DFT results

Compound & Space group & System & Method & Enthalpy of formation [eV/atom] & measured \\
\hline
orthorhombic BF$_{4}$Na & Pnma & - & r2SCAN & -3.17 & BF4Na (Cmcm): formation enthalpy = -1845 kJ/mol (298 K, Kubaschewski's thermochemical tables) \\
cubic I$_{8}$Li$_{6}$Pd & Fm$\bar{3}$m & - & r2SCAN & -1.12 & - \\
CsCoHfI7 & R3m & - & PBE & -0.76 & - \\
Cu3SeS5 & Cm & - & r2SCAN+rVV10 & -0.17 & - \\
orthorhombic FOSc & Pbcm & - & HSE06 & -3.94 & - \\
orthorhombic Al$_{6}$CoNi & Pmc2$_{1}$ & - & r2SCAN & -0.38 & - \\
tetragonal Cl$_{8}$ThZr & I$\bar{4}$ & - & r2SCAN+rVV10 & -2.33 & - \\
tetragonal BeMg$_{5}$N$_{2}$Sb$_{2}$ & P4/mmm & - & r2SCAN & -0.64 & - \\
rhombohedral HfMgO$_{3}$ & R3c & - & HSE06 & -3.27 & - \\
SnW3O9 & Cmcm & - & r2SCAN & -2.09 & - \\
orthorhombic MgSrTl & Imm2 & - & r2SCAN & -0.34 & - \\
tetragonal Pd$_{2}$TiZn & I4/mmm & - & r2SCAN & -0.64 & - \\
trigonal BKO$_{4}$Ti & P3 & - & PBE & -2.60 & - \\
Tl3CrBrCl4 & P4/mbm & - & r2SCAN+U+rVV10 & -1.14 & - \\
orthorhombic CsN$_{5}$ & Imm2 & no spin & r2SCAN+rVV10 & -0.05 & - \\
tetragonal CaH$_{6}$Th & P4/mmm & - & r2SCANh & -0.60 & - \\